Computed values

formula; symmetry; system; functional; remark; result; experiment
Ge1 Ru3; #221; -; PW91; doubtful; maximum local spin moment 0.248 μB; -
Ni1 O1; -; 2D form, biaxial in-plane strain ε = +0.75%; HSE03; doubtful: the cells may be in different spin or electronic states, so their differences needn't come from the stated change; maximum local spin moment 1.155 μB; -
Nb1 S8 V1 W2; #25; -; DFT-PBE; doubtful; maximum local spin moment 1.109 μB; -
Al1 Ba2 Co1 O5; #74; -; DFT-r2SCAN; -; maximum local spin moment 2.700 μB; -
Co4 Lu1 P4; #137; -; DFT-PBE; -; maximum local spin moment 0.000 μB; -
λ-MnO2; -; FM; WC; -; maximum local spin moment 2.488 μB; MnO2 (rutile, P42/mnm): ordered moment 2.34 μB (for Mn, neutron scattering)
Ag2 Mo2 Ni1 O8; #2; -; DFT-r2SCAN; -; maximum local spin moment 1.700 μB; -
Li2MnF6; P-31c; -; DFT-PBEsol; -; "maximum local spin moment 2.377 μB; total-energy difference E − E_P-3m1 -18.11 meV atom⁻¹"; -
MnRh; Pm-3m; -; DFT-PBEsol; -; "maximum local spin moment 3.312 μB; direction-averaged Drude plasma frequency 6.013 eV; directionally averaged resistivity–mean free path product 7.484 10⁻¹⁶ Ω m²; Poisson's ratio (Hill) 0.301; polycrystalline P-wave velocity 5.846 km/s; polycrystalline transverse sound velocity 3.122 km/s"; MnRh (tetragonal CuAu (L1_0) type, P4/mmm): ordered moment 2.3 μB (for Mn, 77 K, neutron diffraction)
F3 K1 Mn1; #74; -; DFT-r2SCAN; -; maximum local spin moment 4.590 μB; F3 K1 Mn1 (Pnma): ordered moment 4.8 μB (for Mn, 10 K, neutron powder diffraction)
HfTi2VO8; Pmmm; -; DFT-r2SCAN; -; maximum local spin moment 0.870 μB; -
Eu1 Rh2 Sn4; #63; -; PBE+U; -; maximum local spin moment 6.730 μB; -